Computed values

[PET-OMat-S (machine-learned potential)] Hg6S5Se (P31m, #157): polycrystalline shear modulus in the Voigt-Reuss-Hill approximation = 15.73 GPa, polycrystalline Young's modulus (Hill) = 42.47 GPa, c11 = 69.26 GPa, c12 = 39.78 GPa, c13 = 32.13 GPa, c33 = 78.68 GPa
[optB88-vdW] LiPbRhZr (F-43m, #216): polycrystalline shear modulus in the Voigt-Reuss-Hill approximation = 47.97 GPa, polycrystalline Young's modulus (Hill) = 125.8 GPa, c11 = 154.4 GPa, c12 = 89.28 GPa, c44 = 62.17 GPa
[MEAM (force field)] Pt3V (P63/mmc, #194): polycrystalline shear modulus in the Voigt-Reuss-Hill approximation = 92.95 GPa, polycrystalline Young's modulus (Hill) = 251.4 GPa, E − E(Pm-3m) = 16.32 meV per atom, ν (Hill average) = 0.352, polycrystalline longitudinal elastic wave velocity v_l = 4.724 km/s, transverse sound velocity v_t of the polycrystalline aggregate = 2.256 km/s
[BEEF-vdW] CO2 (Cmce, #64): polycrystalline shear modulus in the Voigt-Reuss-Hill approximation = 4.09 GPa, polycrystalline Young's modulus (Hill) = 10.75 GPa, ν (Hill average) = 0.313; vs experiment: CO2 (Pa-3): Poisson's ratio = 0.26 (80 K); CO2 (solid, Pa-3): Young's modulus = 13.12 GPa (80 K)
[MACE-MPA-0 (machine-learned potential)] Al3CuNiPdZr3 (P-6, #174): polycrystalline shear modulus in the Voigt-Reuss-Hill approximation = 46.77 GPa, polycrystalline Young's modulus (Hill) = 124.4 GPa, c11 = 174.7 GPa, c12 = 83.73 GPa, c13 = 107.1 GPa, c33 = 150.6 GPa
[PET-OMat-S (machine-learned potential)] Co3CuTi2 (R-3m, #166): polycrystalline shear modulus in the Voigt-Reuss-Hill approximation = 75.79 GPa, polycrystalline Young's modulus (Hill) = 198.2 GPa, c11 = 291.4 GPa, c12 = 117.4 GPa, c13 = 117.2 GPa, c33 = 260.4 GPa
[SevenNet-l3i5 (machine-learned potential)] BaNb2O6Sr (P4/mmm, #123): polycrystalline shear modulus in the Voigt-Reuss-Hill approximation = 72.64 GPa, polycrystalline Young's modulus (Hill) = 190.5 GPa, c11 = 318.2 GPa, c12 = 94.85 GPa, c13 = 92.56 GPa, c33 = 316.2 GPa
[MACE-MPA-0 (machine-learned potential)] BiIn2O8Sb (Immm, #71): polycrystalline shear modulus in the Voigt-Reuss-Hill approximation = 63.72 GPa, polycrystalline Young's modulus (Hill) = 166.4 GPa, ν (Hill average) = 0.306, polycrystalline longitudinal elastic wave velocity v_l = 5.653 km/s, transverse sound velocity v_t of the polycrystalline aggregate = 2.991 km/s, Debye characteristic temperature from elastic data = 419.3 K
[SevenNet-l3i5 (machine-learned potential)] Cs3NbO4 (I-42m): polycrystalline shear modulus in the Voigt-Reuss-Hill approximation = 7.10 GPa, polycrystalline Young's modulus (Hill) = 19.69 GPa, c11 = 37.86 GPa, c12 = 25.16 GPa, c13 = 23.26 GPa, c33 = 42.83 GPa
[BLYP] Bi2CsKZn2 (P-3m1, #164): polycrystalline shear modulus in the Voigt-Reuss-Hill approximation = 11.98 GPa, polycrystalline Young's modulus (Hill) = 30.14 GPa, c11 = 51.88 GPa, c12 = 19.82 GPa, c13 = 7.47 GPa, c33 = 27.66 GPa
[EAM (force field)] NiTa3 (Pm-3n, #223), on the lattice of Ta3Pd: polycrystalline shear modulus in the Voigt-Reuss-Hill approximation = 39.45 GPa, polycrystalline Young's modulus (Hill) = 106.2 GPa, c11 = 216.7 GPa, c12 = 64.90 GPa, c44 = 24.63 GPa, ν (Hill average) = 0.347
[MACE-MPA-0 (machine-learned potential)] FeMoO6Pb2 (Fm-3m, #225): polycrystalline shear modulus in the Voigt-Reuss-Hill approximation = 58.12 GPa, polycrystalline Young's modulus (Hill) = 155.4 GPa, c11 = 219.0 GPa, c12 = 128.4 GPa, c44 = 68.67 GPa, ν (Hill average) = 0.337
[PET-OMAD-S (machine-learned potential)] AgSSbSe (R3m, #160): polycrystalline shear modulus in the Voigt-Reuss-Hill approximation = 21.04 GPa, polycrystalline Young's modulus (Hill) = 57.29 GPa, c11 = 107.5 GPa, c12 = 57.78 GPa, c13 = 56.10 GPa, c33 = 77.65 GPa
[PET-OMat-S (machine-learned potential)] V4W (R-3m): polycrystalline shear modulus in the Voigt-Reuss-Hill approximation = 30.75 GPa, polycrystalline Young's modulus (Hill) = 87.51 GPa, c11 = 229.3 GPa, c12 = 164.5 GPa, c13 = 174.3 GPa, c33 = 216.2 GPa
[EAM (force field)] Pt4Cu3Al (I4/mmm) (remark: doubtful: it relaxed to a cell whose proportions differ from the given one's by over 8%): polycrystalline shear modulus in the Voigt-Reuss-Hill approximation = 54.74 GPa, polycrystalline Young's modulus (Hill) = 150.0 GPa, c11 = 248.9 GPa, c12 = 173.4 GPa, c13 = 171.6 GPa, c33 = 214.8 GPa
[PET-OMAD-S (machine-learned potential)] AsCs2Mg4Na2Sb3 (I4mm, #107): polycrystalline shear modulus in the Voigt-Reuss-Hill approximation = 9.29 GPa, polycrystalline Young's modulus (Hill) = 23.69 GPa, c11 = 42.51 GPa, c12 = 13.42 GPa, c13 = 9.52 GPa, c33 = 19.87 GPa
[PET-OMat-S (machine-learned potential)] CuIrMg2O6 (R3, #146): polycrystalline shear modulus in the Voigt-Reuss-Hill approximation = 52.65 GPa, polycrystalline Young's modulus (Hill) = 140.4 GPa, c11 = 234.6 GPa, c12 = 114.1 GPa, c13 = 93.77 GPa, c33 = 199.2 GPa
[PET-MAD-S 1.6 (machine-learned potential)] MgPd2Sc (Cmmm, #65): polycrystalline shear modulus in the Voigt-Reuss-Hill approximation = 35.33 GPa, polycrystalline Young's modulus (Hill) = 93.47 GPa, ν (Hill average) = 0.323, polycrystalline longitudinal elastic wave velocity v_l = 4.428 km/s, transverse sound velocity v_t of the polycrystalline aggregate = 2.265 km/s, Debye characteristic temperature from elastic data = 293.8 K
[GGA-PBEsol] K2InH5 (P4/mmm): polycrystalline shear modulus in the Voigt-Reuss-Hill approximation = 10.50 GPa, polycrystalline Young's modulus (Hill) = 26.28 GPa, c11 = 33.83 GPa, c12 = 1.36 GPa, c13 = 9.22 GPa
[r²SCAN] HfNi7 (P-6m2) (remark: doubtful): polycrystalline shear modulus in the Voigt-Reuss-Hill approximation = 62.74 GPa, polycrystalline Young's modulus (Hill) = 170.4 GPa, c11 = 286.5 GPa, c12 = 166.7 GPa, c13 = 144.7 GPa, c33 = 317.8 GPa
[Stillinger-Weber (force field)] Hg4Se2Te5Zn3 (R3m, #160): polycrystalline shear modulus in the Voigt-Reuss-Hill approximation = 17.60 GPa, polycrystalline Young's modulus (Hill) = 47.18 GPa, c11 = 72.11 GPa, c12 = 36.86 GPa, c13 = 35.95 GPa, c33 = 81.63 GPa
[MEAM (force field)] Co2Fe5Ni (P42/mmc, #131): polycrystalline shear modulus in the Voigt-Reuss-Hill approximation = 70.63 GPa, polycrystalline Young's modulus (Hill) = 189.3 GPa, highest phonon frequency at q = 0 for the cell used in the calculation = 298.7 cm^-1, energy relative to the ordered I4/mmm structure = 10.37 meV per atom, ν (Hill average) = 0.341, polycrystalline longitudinal elastic wave velocity v_l = 5.984 km/s
[MACE-MPA-0 (machine-learned potential)] Cu2PbS4Zn (Ama2, #40): polycrystalline shear modulus in the Voigt-Reuss-Hill approximation = 17.91 GPa, polycrystalline Young's modulus (Hill) = 48.75 GPa, ν (Hill average) = 0.361, polycrystalline longitudinal elastic wave velocity v_l = 3.986 km/s, transverse sound velocity v_t of the polycrystalline aggregate = 1.861 km/s, Debye characteristic temperature from elastic data = 225.4 K
[PET-OMat-S (machine-learned potential)] Zr5GaGe2 (I4/mcm): polycrystalline shear modulus in the Voigt-Reuss-Hill approximation = 45.52 GPa, polycrystalline Young's modulus (Hill) = 120.4 GPa, c11 = 229.0 GPa, c12 = 85.65 GPa, c13 = 49.99 GPa, c33 = 196.0 GPa